Crystal & Space group & Case & measured & Theory & Result \\
\hline
C₆H₆IP & No. 11 & uniaxial strain ε = -0.8% along [010] & - & HSE06+D3 & a-axis lattice constant 7.219 angstrom; unit-cell edge length b 6.974 angstrom; lattice parameter c 7.767 angstrom; crystal density 2.009 g/cc; average nearest-neighbor distance 1.247 angstrom; smallest first-neighbour distance of phosphorus 1.717 angstrom \\
AlAs₁₀GaIn₈ & No. 8 & uniaxial strain ε = +1% along [010] & - & DFT (r2SCAN) & a-axis lattice constant 7.344 angstrom; unit-cell edge length b 21.50 angstrom; lattice parameter c 7.344 angstrom; crystal density 5.352 g/cc; average nearest-neighbor distance 2.570 angstrom; smallest first-neighbour distance of arsenic 2.465 angstrom \\
CCr₅Ge₃ & No. 193 & uniaxial strain ε = -3.6% along [0001] & - & DFT (PBEsol) & a-axis lattice constant 7.065 angstrom; lattice parameter c 4.731 angstrom; crystal density 7.956 g/cc; average nearest-neighbor distance 2.223 angstrom; smallest first-neighbour distance of carbon 1.976 angstrom; longest center-to-vertex distance in the C coordination polyhedron 1.976 angstrom \\
Co₄HfSc₃ & No. 47 & without spin polarization & - & DFT (PBEsol) & a-axis lattice constant 3.072 angstrom; unit-cell edge length b 4.364 angstrom; lattice parameter c 8.738 angstrom; crystal density 7.782 g/cc; average nearest-neighbor distance 2.642 angstrom \\
AlBaGeH & No. 156 & uniaxial strain ε = +1.5% along [0001] & unstrained AlBaGeH (P3m1): a = 4.344 Å (295 K, powder X-ray diffraction) & DFT (PBEsol) & a-axis lattice constant 4.318 angstrom; lattice parameter c 5.166 angstrom; crystal density 4.737 g/cc; average nearest-neighbor distance 2.149 angstrom; smallest first-neighbour distance of germanium 2.533 angstrom; longest center-to-vertex distance in the Ge coordination polyhedron 2.533 angstrom \\
Mg₂OSc₆ & No. 225 & 1.5 GPa & - & DFT (r2SCAN) & a-axis lattice constant 9.030 angstrom; crystal density 3.016 g/cc; average nearest-neighbor distance 2.434 angstrom; smallest first-neighbour distance of magnesium 3.193 angstrom; longest center-to-vertex distance in the Mg coordination polyhedron 3.193 angstrom; change in cell volume -2.173 % \\
IrCo2 & P-3m1 & +1.6% biaxial strain in the (0001) plane & - & DFT (PBEsol) & a-axis lattice constant 2.639 angstrom; lattice parameter c 6.081 angstrom; crystal density 14.04 g/cc; average nearest-neighbor distance 2.485 angstrom; smallest first-neighbour distance of iridium 2.588 angstrom; longest center-to-vertex distance in the Ir coordination polyhedron 2.639 angstrom \\
Pt2Ni3Pb4 & P3m1 & -2.25% biaxial strain in the (0001) plane & - & DFT (r2SCAN) & a-axis lattice constant 4.227 angstrom; lattice parameter c 10.75 angstrom; crystal density 13.93 g/cc; average nearest-neighbor distance 2.642 angstrom; smallest first-neighbour distance of lead 2.454 angstrom; longest center-to-vertex distance in the Pb coordination polyhedron 2.913 angstrom \\
Ge₂MnTe₄ & No. 166 & biaxially strained by +0.5% in the (0001) plane & - & r²SCAN+rVV10 & a-axis lattice constant 4.017 angstrom; lattice parameter c 41.19 angstrom; crystal density 6.151 g/cc; average nearest-neighbor distance 2.767 angstrom; smallest first-neighbour distance of manganese 2.774 angstrom; longest center-to-vertex distance in the Mn coordination polyhedron 2.774 angstrom \\
C15 Pt₂Pu & - & - & a = 7.652 Å (cubic Laves phase (MgCu2 type)) & DFT (PBEsol) & a-axis lattice constant 7.601 angstrom; crystal density 19.19 g/cc; average nearest-neighbor distance 2.842 angstrom \\
Al4SiC4 & P63mc & - & a = 3.28, c = 21.7 Å (hexagonal, X-ray diffraction), density 3.03 g/cm³ (hexagonal) & hybrid DFT (HSE06) & a-axis lattice constant 3.269 angstrom; lattice parameter c 21.67 angstrom; crystal density 3.047 g/cc; average nearest-neighbor distance 1.934 angstrom; smallest first-neighbour distance of aluminum 1.907 angstrom; longest center-to-vertex distance in the Al coordination polyhedron 2.173 angstrom \\
GeLi₂S₄Sn & No. 8 & - & - & DFT (PBEsol) & a-axis lattice constant 7.787 angstrom; unit-cell edge length b 9.155 angstrom; lattice parameter c 5.888 angstrom; crystal density 3.397 g/cc; average nearest-neighbor distance 2.335 angstrom; cell angle beta (conventional cell) 129.0 degrees \\